First-principles data

Crystal	Space group	Case	Theory	Volume [Å³/atom]	experimental value
Ba	Fm-3m	-	PBE	63.8	Ba (Im-3m): volume 63.44 Å³/atom (300 K, diffraction)
GaYO3	R-3c	-	PBE	11.3	-
WHf3S8	Imm2	-	PBE+D3(BJ)	20.1	-
Na4SrCS	P-6m2	-	SevenNet-l3i5 (machine-learned potential)	23.2	-
YIn7N8	P4/mmm	-	LDA	12.6	-
Pt2Pd3Ge2Sn3	P3m1	-	PET-OMat-S (machine-learned potential)	20.8	-
ordered Cd0.5Zn0.5S	P3m1	uniaxially strained by -1.2% along [0001]	PBE	22.8	-
Nb2WCN2	Amm2	-	SevenNet-l3i5 (machine-learned potential)	11.0	-
HfSiC2	P63mc	-	PBEsol	13.0	-
ordered Ge0.5625Si0.4375	Cm	-	AM05	21.9	-
ordered Ge0.125Si0.875	P-43m	-0.75% equibiaxial strain in (001)	LDA	19.9	-
Cu3In5Sn3Sb	Amm2	uniaxially strained by +0.8% along [010]	revPBE+D3(BJ)	23.4	-
zinc-blende GaP	F-43m	-	PBEsol	20.6	volume 20.24 Å³/atom (diffraction)
ScY2Al2N5	R3m	-	SevenNet-l3i5 (machine-learned potential)	14.4	-
Pd3AgCuIn	P3m1	-	LDA	14.7	-
C40 CrSi2	-	uniaxially strained by +2.4% along [0001]	r2SCAN	11.7	unstrained CrSi2 (P6422): volume 12.02 Å³/atom (diffraction)
NaAgSe	P4/nmm	-	PET-MAD-S 1.6+D3(BJ) (machine-learned potential)	22.8	-
NiHgF3	Pm-3m	-	MACE-MPA-0 (machine-learned potential)	13.5	-
Ga4C	R-3m	+0.5% equibiaxial strain in (0001)	PBE	20.0	-
WTaSTe3	P3m1	-	rev-vdW-DF2	24.0	-
Ti5SnAs6	C2/m	-	PBE	18.7	-
BiOI	Pnma	-	CHGNet 0.3.0+D3(BJ) (machine-learned potential)	24.5	BiOI (P4/nmm): volume 24.34 Å³/atom (295 K, diffraction)
SiGe2	P-3m1	-	PBE	22.7	-
anti-NiAs-type NbN	-	initial space group P63/mmc, form 2	optB86b-vdW	10.8	volume 10.55 Å³/atom (diffraction)